Simulation summary

At the RPBE level, the InPb (11-20) surface in R-3m (d_slab = 14.0 Å) shows a WF of 3.35 eV.
According to GGA-PBEsol, the TiVSi4 (010) surface in Amm2 (d_slab = 7.0 Å) has a WF of 4.59 eV.
At the GGA-PBE level, a freestanding sheet of PtSeTe in P3m1 (1 ML) shows a WF of 4.97 eV.
At the r²SCAN level, the (001) surface of Si2C in Fd-3m (8.1 Å film) shows a WF of 3.98 eV.
According to GGA-PBEsol, the (11-20) face of MoN (molybdenum mononitride) in P63/mmc (d_slab = 5.7 Å) has a WF of 4.01 eV. In experiments on MoN (phase not stated), the work function is 5.33 eV (capacitor top electrode material).
According to LDA, antimony incorporated on the sulfur sublattice (Sb_S) in a sheet of HfS2 (hafnium disulfide) (12.5% Sb-doped) has a WF of 5.72 eV.
At the GGA-PBE level, the ordered CoSi0.25Ge0.75 (010) surface in Cm (d_slab = 7.3 Å) shows a WF of 4.58 eV.
According to r²SCAN, the Nb2VCN2 (110) surface in I4/mmm (d_slab = 4.3 Å) has a WF of 3.19 eV.
At the GGA-PBEsol level, the fcc copper (311) surface (d_slab = 10.7 Å) shows a WF of 4.57 eV. As measured, it has a work function of 4.42 eV ((311) face).
At the GGA-PBE level, the (110) surface of TiWSi4 in F222 (4.0 Å film) shows a WF of 4.22 eV.
According to r²SCAN, the ordered W0.75Mo0.25Si2 (010) surface in Cmmm (d_slab = 11.8 Å) has a WF of 4.57 eV.
At the GGA-PBEsol level, the K3AuGe4 (100) surface in Pmmn (d_slab = 9.9 Å) shows a WF of 2.95 eV.
At the r²SCAN level, the Nb4CN2 (100) surface in I4/mmm (d_slab = 8.9 Å) shows a WF of 3.29 eV.
At the GGA-PBEsol level, the AgIn (11-20) surface in P-6m2 (d_slab = 6.4 Å) shows a WF of 4.00 eV.
At the GGA-PBE level, the CsCl-type TiRu (110) surface (d_slab = 10.9 Å) shows a WF of 4.47 eV.
At the GGA-PBEsol level, the L10 NiFe (110) surface (d_slab = 7.0 Å) shows a WF of 4.71 eV.
According to GGA-PBE, the IrMoO5 (010) surface in Amm2 (d_slab = 9.9 Å) has a WF of 5.23 eV.
According to LDA, a freestanding sheet of ordered PtSe1.5Te0.5 in P3m1 (1 ML) (remark: doubtful) has a WF of 4.89 eV.
According to GGA-PBEsol, the RuNiSi2 (001) surface in P21 (d_slab = 4.6 Å) has a WF of 4.48 eV.
At the GGA-PBEsol level, the TiNb2CN2 (010) surface in Imm2 (d_slab = 6.5 Å) shows a WF of 3.15 eV.
At the GGA-PBE level, the WRuO4 (100) surface in Cmmm (d_slab = 13.6 Å) shows a WF of 5.63 eV.
At the LDA level, the TiWGe2Si2 (100) surface in C2 (d_slab = 8.3 Å) shows a WF of 4.66 eV.
At the r²SCAN level, the Cs2AgF4 (001) surface in I4/mmm (d_slab = 14.8 Å) shows a WF of 4.43 eV.
At the r²SCAN level, antimony incorporated on the tellurium sublattice (Sb_Te) (next to 2 Mo and 1 W) in a sheet of ordered W0.5Mo0.5Te2 (1/24 substitution) (remark: doubtful) shows a WF of 4.97 eV.
At the GGA-PBE level, the (11-20) surface of TaNb2P3 in P-6m2 (6.7 Å film) shows a WF of 4.11 eV.
According to GGA-PBEsol, a (001)-oriented slab of LaTe (lanthanum monotelluride) (~10 Å thick, outermost La replaced by Y) has a WF of 2.96 eV.
According to GGA-PBEsol, the Pd2Ni5 (100) surface in C2/m (d_slab = 4.0 Å) has a WF of 4.93 eV.
At the r²SCAN level, the FeCoNi (100) surface in I4mm (d_slab = 3.7 Å) shows a WF of 4.12 eV.
At the rev-vdW-DF2 level, the AlVC2 (11-20) surface in P3m1 (d_slab = 5.1 Å) shows a WF of 4.34 eV.
At the GGA-PBE level, a (10-10)-oriented slab of Ti (titanium) (~11 Å thick, outermost Ti replaced by Al) shows a WF of 4.40 eV.
According to GGA-PBE, the (100) surface of PtNiSi2 in Pmn21 (7.0 Å film) has a WF of 4.84 eV.
At the GGA-PBE level, the ordered Si1.5Ge0.5C (100) surface in I-4m2 (d_slab = 4.9 Å) shows a WF of 4.95 eV.